{"formula": "SrBaHfTiO6", "sg": "P4/mmm, tetragonal", "case": "lattice parameters set to SrBaHfZrO6 values", "xc": "HSE03", "calculated lowest direct bandgap [eV]": 2.977}
{"formula": "gallium aluminum oxide (GaAl3O6)", "sg": "R-3, rhombohedral", "case": "+1.5% [0001] uniaxial strain", "xc": "PBE0@PBE", "calculated lowest direct bandgap [eV]": 7.138, "experiment": "GaAl3O6 (alloy, R-3c): band gap = 7.88 eV (film, XPS energy-loss onset)"}
{"formula": "RuAsP", "sg": "Pmn2_1, orthorhombic", "case": "-2.25% [001] uniaxial strain", "xc": "PBEsol", "calculated lowest direct bandgap [eV]": 0.881}
{"formula": "SnSi2O6", "sg": "C222, orthorhombic", "case": "at 2.5 gigapascals", "xc": "PBE+D3(BJ)", "calculated lowest direct bandgap [eV]": 3.295}
{"formula": "MoW3S2Se6", "case": "nanosheet, ε_biax = +1.5% in plane", "xc": "PBE", "calculated lowest direct bandgap [eV]": 1.408}
{"formula": "cotunnite-type barium dichloride", "xc": "r²SCAN+rVV10", "calculated lowest direct bandgap [eV]": 5.500}
{"formula": "La2YCu3O6", "sg": "C2/m", "case": "on the lattice of YIn2Cu3O6", "xc": "HSE06", "calculated lowest direct bandgap [eV]": 3.727}
{"formula": "CuAu-ordered GaAlN2", "sg": "P-4m2, tetragonal", "case": "biaxially strained by +2% in the (001) plane", "xc": "GW (G0W0@PBE)", "calculated lowest direct bandgap [eV]": 3.896}
{"formula": "MoSSe", "sg": "P6_3mc, hexagonal", "case": "+1.6% strain along [1-100], no Poisson relaxation", "xc": "HSE06@PBE", "calculated lowest direct bandgap [eV]": 2.111}
{"formula": "Ba2MgB6O12", "sg": "R-3, rhombohedral", "xc": "PBEsol", "calculated lowest direct bandgap [eV]": 5.381}
{"formula": "Li2TaNbS6", "sg": "R3", "case": "+2% biaxial strain in the (0001) plane, other dimensions held", "xc": "HSE06@PBE", "calculated lowest direct bandgap [eV]": 1.975}
{"formula": "Zn2SSe", "sg": "P3m1, trigonal", "case": "at 2 gigapascals", "xc": "PBEsol", "calculated lowest direct bandgap [eV]": 1.560}